At the HSE06 level, a slab cut parallel to the (100) plane of BaZnAl3 (thickness of about 13 Å, with substitution of the outermost Zn by Mg) shows a density of states within about 0.2 eV of the Fermi level of 0.356 states/eV per atom.
According to Stillinger-Weber (force field), Cd2HgS2Te (I-4m2) has an elastic constant C44 of 31.57 GPa, a Poisson's ratio (Hill average) of 0.299, a longitudinal speed of sound in a polycrystal of 3.789 km/s, a transverse speed of sound in a polycrystal of 2.029 km/s and an elastic Debye temperature of 223.0 K.
According to HISS+SOC, a (100) slab of BaSrSi (#62) (12.6 Å thick) has a theoretical band gap of 0.47 eV.
At the r²SCAN level, Cs2MnF2Cl4 (#139) shows a mean electron effective mass of 1.27 m_e.
According to r²SCAN, a substitutional Pt impurity at the Rh site in KRhTe2 (#166) (substituted fraction x = 1/7) has a lattice constant a of 4.115 Å, a lattice constant c of 23.22 Å, a mean distance from the doped site to its 6 nearest neighbours of 2.745 Å and a change in volume per atom of 0.731 %.
At the PBEsol level, a neutral Al self-interstitial in Ti4AlAsN2 (#187) (relative to the pure elements, supercell of 32 atoms) shows a formation energy of 2.19 eV.
According to LDA, a neutral missing O atom (3-fold site) in NaNiAsO4 (#2) (cell size N_atoms = 42) has a theoretical widest gap near the Fermi level of 0.364 eV and a theoretical gap between filled and empty levels of 0.364 eV.
At the HISS level, the (001) surface of Co2Al3 (I4/mmm) (14.1 Å film) shows a density of states within about 0.2 eV of the Fermi level of 0.201 states/eV per atom, a spin polarisation near the Fermi level of 18.35 % and a largest spin moment on one atom of 1.223 μB.
According to HSE06+D3(BJ), a sheet of Ca2HgBr6 (C2/m) (1 layer) has a theoretical smallest direct gap of 3.513 eV and a hole mass (harmonic mean over directions) of 1.026 m_e.
According to HSE06, CdHgZnS3 (#4) has a theoretical band gap of 1.84 eV.
According to HISS, a neutral Ga-on-As antisite (next to 1 Al and 3 Ga) in Ga2Al4As3Sb3 (P3m1) (48-atom cell) has a theoretical gap between filled and empty levels of 0.000 eV and a largest spin moment on one atom of 0.341 μB.
According to AM05, a neutral Au vacancy in Au2GeSb (R-3m) (28-atom cell) has a density of states within about 0.4 eV of the Fermi level of 0.448 states/eV per atom.
At the optB88-vdW level, a (11-20) film of Ta4SnC2P (about 8 Å thick (on the ordered crystal's own axes)) shows a work function of 4.44 eV.
At the LDA level, a neutral Bi self-interstitial in CaSn2Bi2 (#63) (relative to the pure elements, supercell of 30 atoms) (remark: doubtful: it includes the strain energy of another functional's geometry) shows a formation energy of 0.23 eV.
According to HSE06, Ti substituting for Mg in Mg2PN3 (Cmc21) (1 in 12) has a theoretical widest gap near the Fermi level of 2.205 eV, a theoretical gap between filled and empty levels of 2.140 eV, a net spin moment of the cell of 2 μB and a largest spin moment on one atom of 1.360 μB. When undoped Mg2PN3 (Cmc21) is measured, the band gap is 5.0 eV (powder, diffuse reflectance).
At the r²SCAN level, a neutral Tl-on-Mo antisite (5-fold site) in TlMo2O2Cl7 (P-1) (24-atom cell, from the pure elements) (remark: doubtful: it includes the strain energy of another functional's geometry) shows a formation energy of 5.65 eV.